| Crystal | Symmetry | Case | Functional | Remark | Result | experiment |
|---|---|---|---|---|---|---|
| Al$_2$GaP$_3$ | P3m1, #156 | -2.4% isotropic strain within the (0001) plane | DD-RSH-CAM | - | theoretical bandgap energy 2.06 eV | - |
| Cs2TeO4 | I-42m | - | DFT-PBEsol | - | theoretical direct band gap 3.061 eV | - |
| CuRu$_2$Nb | P4/mmm, #123 | - | DFT-HSE06 | - | electronic density of states near the Fermi level (within about 0.2 eV) 0.620 states/eV per atom; Fermi velocity averaged over the Fermi surface 4.754 10⁵ m/s | - |
| rhombohedral zinc thioindate | - | - | optB88-vdW+U | - | theoretical bandgap energy 0.32 eV | band gap 2.99 eV (single crystal, 91 K, optical absorption) |
| K$_3$CsH$_4$ | I4/mmm, #139 | +2.4% isotropic strain within the (001) plane | DFT (LDA) | - | ΔE vs. the undeformed cell 2.828 meV/atom; average in-plane stress (tensile positive) 0.821 GPa | - |
| ThOHF | R-3m | - | r2SCAN+D3(BJ) | - | effective mass of electrons 6.01 mₑ | - |
| V$_3$TaHf$_2$N$_6$ | R32, #155 | - | PBEsol+DMFT | - | largest long-lived d-shell local moment in the paramagnetic state 0.176 μ_B; largest instantaneous d-shell magnetic moment 1.707 μ_B; mass enhancement factor 1.159 | - |
| Zr2Cu3 | P4/nmm | - | MACE-MPA-0 (machine-learned potential) | - | lowest zone-centre optic mode frequency (negative when imaginary) 53.10 cm^-1 | - |
| GaInSe$_2$ | R3m, #160 | - | DFT (LDA) | - | formation energy per atom -0.40 eV per atom | - |
| Cs$_2$SeF$_2$Cl$_4$ | I4/mmm, #139 | - | DFT-r2SCAN | - | hole effective mass (harmonic mean over directions) 1.849 mₑ | - |
| Ag$_2$Y$_2$Se$_3$S | Cm, #8 | - | WC | - | theoretical direct band gap 1.733 eV | - |
| beta-elemental tin | I4$_1$/amd, #141 | +1% strain applied along the [001] axis | GFN1-xTB (tight binding) | without LO-TO splitting | top zone-centre optical mode 206 cm^-1 | unstrained Sn (beta-Sn, body-centred tetragonal, I41/amd): highest zone-centre phonon 125.1 cm⁻¹ (300 K, Raman scattering) |
| Cs3TaSeTe3 | R3m | - | DFT-PBEsol | - | lowest zone-centre optic mode frequency (negative when imaginary) 28.48 cm^-1; mean electronic dielectric constant ε$_∞$ 4.556; n$_∞$ (orientational average) 2.135 | - |
| Rb$_2$Ca$_2$SbBi | P4mm, #99 | -3% strain applied along the [100] axis | r2SCAN+D4 | - | lowest zone-centre optic mode frequency (negative when imaginary) 47.85 cm^-1; mean electronic dielectric constant ε$_∞$ 5.715; n$_∞$ (orientational average) 2.391 | - |
| ScIn3O4Cl2Br2 | Fmm2 | - | r2SCAN+D3(BJ) | - | atomic volume 20.2 Å³/atom | - |
| Hf$_4$P | Pm$\bar{3}$m, #221 | - | DFT-PBEsol | - | theoretical bandgap energy 0.00 eV | - |
| CuIrHf | Cmcm, #63 | -1.6% isotropic strain within the (010) plane | DFT-HSE06 | - | lowest zone-centre optic mode frequency (negative when imaginary) 83.28 cm^-1 | - |
| Cd4SSe3 | Pmn21 | - | DFT-HSE06 | - | atomic volume 28.1 Å³/atom | - |
| AlGaIn2O6 | Cm | - | AK13 | - | mean electronic dielectric constant ε$_∞$ 3.310; n$_∞$ (orientational average) 1.819 | - |
| ZnAg$_2$SiSTe$_3$ | Cm, #8 | - | rMS-RPBEl | - | formation energy per atom -0.18 eV per atom | - |
| SbNS$_2$Cl$_6$ | Immm, #71 | pressure: 1 GPa | HSE06+D3 | - | distance from sulfur to the furthest atom in its first coordination sphere 1.474 Å; dilatation ΔV/V -7.943 % | - |
| Mn | R-3m | -1% biaxial strain in the (0001) plane | PBEsol+DMFT | - | largest long-lived d-shell local moment in the paramagnetic state 0.477 μ_B; largest instantaneous d-shell magnetic moment 2.066 μ_B; mass enhancement factor 1.575 | - |
| SiC (carborundum) | Imm2, #44 | -0.8% isotropic strain within the (100) plane | DFT-PBEsol | without LO-TO splitting | top zone-centre optical mode 938 cm^-1 | unstrained SiC (3C (zinc blende), F-43m): highest zone-centre phonon 797.5 cm⁻¹ (292 K, FTIR reflectance) |
| AgAuCaGe$_2$ | I$\bar{4}$m2, #119 | - | DFT-r2SCAN | - | atomic volume 20.3 Å³/atom | - |